First-principles data

In2Cu (space group #38), at 2 GPa by DFT (PBE) → mean atomic volume 22.1 A^3/atom
cristobalite-type germanium dioxide (space group #92), -0.8% biaxial strain in the (001) plane by DFT (PBE) → mean atomic volume 15.5 A^3/atom [measured: unstrained GeO2 (P42/mnm): volume = 9.22 Å³/atom (diffraction)]
NiCo2Ir (space group #123) by PET-OMat-S (machine-learned potential) (remark: not the ground state) → G_VRH 112.5 GPa, VRH Young's modulus 271.7 GPa, c11 343.0 GPa, c12 35.28 GPa, c13 108.8 GPa, c33 208.9 GPa
MoWTiTa (space group #59), +3% uniaxial strain along [100] by DFT (PBEsol) → density of states within about 0.2 eV of the Fermi energy 0.977 states/eV per atom, strain energy Es 9.203 meV per atom, tension-positive uniaxial stress 6.342 GPa
In2Hg3S6 (space group #156), +3% uniaxial strain along [11-20] by rev-vdW-DF2 → computed Eg 0.00 eV
Al3Ga2ScN6 (space group #12) by SevenNet-0 (machine-learned potential) → bulk modulus 227 GPa
AlGa2As3 (space group #44), -1% biaxial strain in the (001) plane by GFN1-xTB (tight binding) (remark: without LO-TO splitting) → highest optical phonon frequency at Γ 332 1/cm
MnFePt6 (space group P4/mmm), +0.8% biaxial strain in the (100) plane by DFT (PBEsol) → mean atomic volume 14.5 A^3/atom
Mn4Co3CdO12 (space group #204) by r2SCAN meta-GGA → computed band gap on the k-point mesh, which may exceed the true gap (0 if below 0.1 eV) 0.00 eV
ordered Na0.5Li0.5AgSe (space group #99) by GW (G0W0 from PBE) → computed minimum direct energy gap 0.676 eV
ordered InAlSb0.5As2.5 (space group #160) by DFT-LDA (remark: doubtful: it includes the strain energy of another functional's geometry) → enthalpy of formation -0.12 eV/atom
Ba2ZrTiO6 (space group Fm-3m) by DFT-LDA (remark: doubtful: it includes the strain energy of another functional's geometry) → enthalpy of formation -3.57 eV/atom
Al2PAs (space group R3m), -0.5% biaxial strain in the (0001) plane by HSE06@PBE → computed Eg 2.01 eV
FeMnCs2S4 (space group #44) by DFT (PBE) (remark: not the ground state) → magnetic moment 0.53 Bohr magnetons per atom
ThO2 (space group Fm-3m), +3.6% shear strain between [001] and [110] by HSEsol → computed Eg 6.05 eV [measured: unstrained ThO2 (fluorite (cubic), Fm-3m): band gap = 5.4 eV (single crystal, spectroscopic ellipsometry)]
ordered Sn0.25Si0.25Ge0.5 (space group #186), +1.6% biaxial strain in the (0001) plane by MACE-MPA-0 (machine-learned potential) → mean atomic volume 26.2 A^3/atom